First-principles data

| compound | space group | functional | RPA atomic volume [Å3/atom] | experimental value |
|---|---|---|---|---|
| HfOs | Pm-3m | the RPA on the volume (on r2SCAN's orbitals) | 16.89 | volume 16.99 Å³/atom (diffraction) |